Simulation summary

Task: estimate the DFT-HSE06 result for sinoite (Si<sub>2</sub>ON<sub>2</sub>).
Answer: calculated minimum direct band gap 6.58 eV, mass density 2.80 g/cm³ and ΔE vs. competing phases -28 meV/atom
In experiments on it, the density is 2.84 g/cm³ (sinoite, calculated density).

Task: estimate the DFT-HSE06 result for Ag2CdGeSeS3 [Cm].
Answer: calculated minimum direct band gap 1.40 eV and calculated E<sub>g</sub> (with SOC) 1.39 eV

Q: What does DFT-HSE06 give for LiNbWO6 [P-421m]?
A: The calculated minimum direct band gap is 4.01 eV, the mass density is 6.21 g/cm³ and the ΔE vs. competing phases is 23 meV/atom.

Q: What does DFT-HSE06 give for LiCuIn<sub>2</sub>Te<sub>4</sub> (lithium copper indium telluride) [I-4, No. 82]?
A: The calculated minimum direct band gap is 1.52 eV and the calculated E<sub>g</sub> (with SOC) is 1.25 eV.

Q: What does DFT-HSE06 give for Cd4ZnO5 [R3m]?
A: The calculated minimum direct band gap is 1.06 eV and the calculated E<sub>g</sub> (with SOC) is 1.05 eV.
Experiment gives Cd0.8Zn0.2O (alloy, Fm-3m) an optical gap of 2.52 eV (film, Optical gap).

Task: estimate the DFT-HSE06 result for ordered Mg<sub>0.5</sub>Hg<sub>0.5</sub>Se [Pmn2<sub>1</sub>, No. 31].
Answer: calculated minimum direct band gap 1.35 eV

Task: estimate the DFT-HSE06 result for TcP<sub>3</sub> (technetium phosphide) [Pnma, No. 62].
Answer: calculated minimum direct band gap 0.96 eV and calculated E<sub>g</sub> (with SOC) 0.92 eV

Q: What does r²SCANh give for SrMg<sub>8</sub>Cd<sub>3</sub>S<sub>12</sub> (strontium magnesium cadmium sulfide) [P1, No. 1]?
A: The calculated minimum direct band gap is 3.74 eV, the calculated E<sub>g</sub> (with SOC) is 3.73 eV, the mass density is 2.88 g/cm³ and the ΔE vs. competing phases is 64 meV/atom.

Task: estimate the DFT-HSE06 result for pyrochlore Y<sub>2</sub>Hf<sub>2</sub>O<sub>7</sub>.
Answer: calculated minimum direct band gap 4.80 eV

Q: What does DFT-HSE06 give for KHoTe<sub>4</sub> (potassium holmium telluride) [P4/nbm, No. 125] (remark: 4f levels left out)?
A: The calculated minimum direct band gap is 1.61 eV and the calculated E<sub>g</sub> (with SOC) is 0.58 eV.

Task: estimate the DFT-HSE06 result for AgCuHgSnS<sub>4</sub> [I-4, No. 82].
Answer: calculated minimum direct band gap 0.74 eV and calculated E<sub>g</sub> (with SOC) 0.72 eV

Q: What does DFT-HSE06 give for HgBe<sub>2</sub>S<sub>3</sub> (mercury beryllium sulfide) [Fdd2, No. 43]?
A: The calculated minimum direct band gap is 3.26 eV.

Task: estimate the DFT-HSE06 result for orthorhombic ZnTa<sub>2</sub>O<sub>6</sub>.
Answer: calculated minimum direct band gap 5.57 eV
Experiment gives it a band gap of 4.36 eV.

Task: estimate the DFT-HSE06 result for BaSrZnWO6 [F-43m].
Answer: calculated minimum direct band gap 4.60 eV and calculated E<sub>g</sub> (with SOC) 4.41 eV
Measurements on BaSrZnWO6 (Fm-3m) find a band gap of 3.5 eV (powder, 295 K, diffuse reflectance).

Task: estimate the DFT-HSE06 result for CsC<sub>2</sub>AsH<sub>6</sub>Se<sub>2</sub> [C2/c, No. 15].
Answer: calculated minimum direct band gap 3.46 eV, calculated E<sub>g</sub> (with SOC) 3.42 eV, mass density 2.81 g/cm³ and ΔE vs. competing phases 63 meV/atom

Task: estimate the DFT-HSE06 result for SrSnTeO<sub>6</sub> [P312, No. 149].
Answer: calculated minimum direct band gap 4.82 eV, calculated E<sub>g</sub> (with SOC) 4.69 eV, mass density 5.44 g/cm³ and ΔE vs. competing phases -35 meV/atom

Task: estimate the r²SCANh result for Sr4MnSn5O16 [C2/m].
Answer: calculated minimum direct band gap 3.39 eV, calculated E<sub>g</sub> (with SOC) 3.19 eV, mass density 5.53 g/cm³ and ΔE vs. competing phases 144 meV/atom

Q: What does DFT-HSE06 give for Sc<sub>3</sub>Ga<sub>5</sub>O<sub>12</sub> (scandium gallium oxide) [Ia-3d, No. 230]?
A: The calculated minimum direct band gap is 5.45 eV, the mass density is 5.26 g/cm³ and the ΔE vs. competing phases is 58 meV/atom.

Task: estimate the DFT-HSE06 result for intermetallic SrCaSn [Pnma, No. 62].
Answer: calculated minimum direct band gap 0.64 eV

Task: estimate the HSEsol result for PbSnTe<sub>2</sub> (lead tin telluride) [P4/mmm, No. 123].
Answer: calculated minimum direct band gap 0.17 eV, mass density 7.47 g/cm³ and ΔE vs. competing phases 7 meV/atom

Q: What does DFT-HSE06 give for Na<sub>3</sub>Ti<sub>2</sub>Si<sub>2</sub>O<sub>8</sub>(PO<sub>4</sub>) [Cc, No. 9]?
A: The calculated minimum direct band gap is 4.74 eV.

Task: estimate the DFT-HSE06 result for Sr<sub>3</sub>Ta<sub>6</sub>Si<sub>4</sub>O<sub>26</sub> [P-62m, No. 189].
Answer: calculated minimum direct band gap 4.75 eV

Q: What does DFT-HSE06 give for RbYTe<sub>2</sub> (rubidium yttrium telluride) [P6<sub>3</sub>/mmc, No. 194]?
A: The calculated minimum direct band gap is 2.92 eV and the calculated E<sub>g</sub> (with SOC) is 1.78 eV.

Q: What does HSE06+D3 give for ordered InSb<sub>0.5</sub>As<sub>0.5</sub> [I-42d, No. 122]?
A: The calculated minimum direct band gap is 0.54 eV, the calculated E<sub>g</sub> (with SOC) is 0.35 eV, the mass density is 5.86 g/cm³ and the ΔE vs. competing phases is 11 meV/atom.
When InSb0.5As0.5 (alloy, zinc blende, F-43m) is measured, the band gap is 0.11 eV (film, 5 K, magneto-infrared transmission).

Q: What does DFT-HSE06 give for ordered CdTe<sub>0.25</sub>S<sub>0.75</sub> [I-42m, No. 121]?
A: The calculated minimum direct band gap is 1.79 eV and the calculated E<sub>g</sub> (with SOC) is 1.66 eV.

Task: estimate the DFT-HSE06 result for Na<sub>3</sub>PO<sub>4</sub> [Pmn2<sub>1</sub>, No. 31].
Answer: calculated minimum direct band gap 5.83 eV

Q: What does DFT-HSE06 give for LiLa<sub>4</sub>RhO<sub>8</sub> (lithium lanthanum rhodium oxide) [Cmmm, No. 65]?
A: The calculated minimum direct band gap is 1.86 eV.

Task: estimate the DFT-HSE06 result for LiSrP [P63/mmc].
Answer: calculated minimum direct band gap 2.18 eV

Q: What does DFT-HSE06 give for Cs2Ag12Te7 [P-3]?
A: The calculated minimum direct band gap is 0.99 eV.

Q: What does DFT-HSE06 give for ZnAlAsSe [Pmm2, No. 25]?
A: The calculated minimum direct band gap is 1.85 eV, the calculated E<sub>g</sub> (with SOC) is 1.81 eV, the mass density is 4.43 g/cm³ and the ΔE vs. competing phases is 48 meV/atom.

Task: estimate the DFT-HSE06 result for RuSe2 [Pnnm].
Answer: calculated minimum direct band gap 1.98 eV and calculated E<sub>g</sub> (with SOC) 1.36 eV
Measurements on RuSe2 (Pa-3) find a band gap of 0.9 eV.

Q: What does DFT-HSE06 give for Sr<sub>2</sub>Ge (strontium germanide) [Fm-3m, No. 225]?
A: The calculated minimum direct band gap is 0.76 eV.